Ga2Al2SbAs3 in R3m, (11-20) surface, 4.1 Å film by r²SCAN => CBM depth below vacuum 3.6 eV
MgTiO3 in P-1, neutral O vacancy (site 2 of 3), 30-atom cell, from the pure elements by r²SCAN => E_form 6.8 eV
2H-TaS₂ in P6₃/mmc, No. 194, two-dimensional structure, layer count 1 by PBE+D3(BJ) => near-Fermi-level density of states (DOS, window half-width ≈ 0.2 eV) 0.747 states/eV per atom
BiSbSTe2, Pb substituting for Bi in a sheet, 1 in 4 by HSE (remark: doubtful) => total magnetic moment per cell 0.499 Bohr magnetons, largest local spin magnetic moment μ_spin 0.053 Bohr magnetons
3R-WS₂ in R3m, No. 160, two-dimensional structure, 3-layer by rev-vdW-DF2 (remark: doubtful) => valence band maximum below the vacuum level 5.3 eV; vs experiment: WS2 (R3m): ionisation energy = 5.74 eV (film, 1 layer)
ZrO₂ (100) in P4₂/nmc, No. 137, 9.0 Å thick layer by PBE0@PBE => theoretical bandgap 5.6 eV; vs experiment: bulk ZrO2 (tetragonal, P42/nmc): band gap = 5.8 eV
InGaTe2 in R-3m, neutral Te-on-In antisite, 28-atom cell by LDA => near-Fermi-level density of states (DOS, window half-width ≈ 0.4 eV) 0.430 states/eV per atom
LaCuCoGe₂ (100) in I4̄m2, No. 119, 6.2 Å thick layer by GGA-PBEsol => average nearest-neighbor distance 2.451 Å, film thickness (nucleus to nucleus) 4.552 Å, shortest interatomic distance 2.274 Å
Ni₂TlS₂ in I4/mmm, No. 139 by r²SCAN => volume 18 A^3/atom; vs experiment: volume = 18.36 Å³/atom (diffraction)
CoAl₄ in R3̄m, No. 166 by MEAM (force field) => C44 48.61 GPa
In₆Se₃Te₂S in Cm, No. 8, two-dimensional structure, layer count 1 by HSE06@PBE (remark: doubtful) => valence band maximum below the vacuum level 6.1 eV
HfSi, (100)-cut slab, thickness ~14 Å, Sc replacing the outermost Hf atoms by r²SCAN => work function 2.2 eV
CoAgAl₂, (110)-cut slab, ~8 Å thick, indexed on the ordered crystal's axes by WC => near-Fermi-level density of states (DOS, window half-width ≈ 0.2 eV) 0.489 states/eV per atom, largest local spin magnetic moment μ_spin 0.096 Bohr magnetons
LaAuO2 in R-3m by r²SCAN => theoretical widest band gap in the vicinity of the Fermi level 2.813 eV, theoretical ε(lowest unoccupied) − ε(highest occupied) 2.813 eV
MnP-type NiSi in Pnma, No. 62 by GGA-PBE => cell length a 5.199 Å, lattice constant b 3.347 Å, unit-cell parameter c 5.635 Å, theoretical density 5.878 g cm⁻³, average nearest-neighbor distance 2.290 Å, shortest interatomic distance 2.290 Å; vs experiment: a = 5.18, b = 3.34, c = 5.62 Å (diffraction, on the paper's own axes), density = 5.97 g/cm³ (orthorhombic, calculated from X-ray lattice constants)
NaCl-type YP, Zr_{Y} center, 25% Zr doping by SCAN => near-Fermi-level density of states (DOS, window half-width ≈ 0.4 eV) 0.193 states/eV per atom
VS₂ in P6₃/mmc, No. 194, two-dimensional structure, 4-layer by GGA-PBEsol => near-Fermi-level density of states (DOS, window half-width ≈ 0.2 eV) 0.686 states/eV per atom, spin polarization ratio near the Fermi energy -17.77 %, largest local spin magnetic moment μ_spin 0.496 Bohr magnetons
Cs2ReCl6 in Fm-3m, Ga substituting for Re, 1 in 4 by r²SCAN => total magnetic moment per cell 8.002 Bohr magnetons, largest local spin magnetic moment μ_spin 2.218 Bohr magnetons
CaHgSb in P-62m, (10-10) surface, 6.9 Å film by GGA-PBEsol => work function 3.9 eV
Rb₃AuO₂ in R3̄c, No. 167, Ag_{Au} center, 1 of 4 replaced by GGA-PBE => cell length a 8.338 Å, unit-cell parameter c 15.72 Å, mean dopant–neighbour distance over the 2 closest atoms 2.037 Å, change in average atomic volume -0.074 %
orthorhombic ZnAs (001), 7.6 Å thick layer by GGA-PBE => average nearest-neighbor distance 2.455 Å, film thickness (nucleus to nucleus) 5.635 Å, shortest interatomic distance 2.416 Å
orthorhombic tridymite (SiO₂) in C222₁, No. 20, V_{Si}× center, 36-site supercell by r²SCAN+rVV10 => total magnetic moment per cell 4 Bohr magnetons, largest local spin magnetic moment μ_spin 0.757 Bohr magnetons
CdSiBi₂ (110) in I4̄2d, No. 122, 9.2 Å thick layer by HSEsol => valence band maximum below the vacuum level 4.6 eV
L12 Pd₃Fe (111) in Pm3̄m, No. 221, 4.4 Å thick layer by CHGNet 0.3.0 (machine-learned potential) => surface energy per unit area 0.9 J/m²
Cd₇HgSe₆Te₂ in Amm2, No. 38, Cl_{Se} center (site 4 of 4), 1 of 12 replaced by rev-vdW-DF2 (remark: doubtful: it includes the strain energy of another functional's geometry) => substitutional energy -0.1 eV
K2ZnCdO3 in P21 by GGA-PBEsol => enthalpy of formation -1.3 eV atom⁻¹
HfSnSe₂Te₂ in P2/m, No. 10 by GGA-PBE => theoretical bandgap 0.0 eV
Co₂Cu in P2/m, No. 10 by PET-OMat-S (machine-learned potential) (remark: without LO-TO splitting) => top zone-centre optical mode 272 cm^-1
Ni₂Cu₅ in C2/m, No. 12 by EAM (force field) (remark: without LO-TO splitting) => top zone-centre optical mode 262 cm^-1
SnSiGe₂O₈ in C2, No. 5 by MACE-MPA-0 (machine-learned potential) => shear modulus (VRH average) 22.22 GPa, Young's modulus (Voigt–Reuss–Hill average) 45.81 GPa, highest phonon frequency at q = 0 for the cell used in the calculation 988.2 cm^-1, isotropic Poisson ratio (VRH) 0.031, aggregate compressional wave velocity VP 3.655 km s⁻¹, transverse wave speed cT in a polycrystalline solid 2.543 km s⁻¹
ZrRuNiSi₂ (100) in I4̄m2, No. 119, 7.7 Å thick layer by GGA-PBE => average nearest-neighbor distance 2.413 Å, film thickness (nucleus to nucleus) 6.043 Å, shortest interatomic distance 2.256 Å
ordered Sn₀.₃₇₅Ge₀.₆₂₅ in Pm, No. 6 by r²SCAN => near-Fermi-level density of states (DOS, window half-width ≈ 0.4 eV) 0.054 states/eV per atom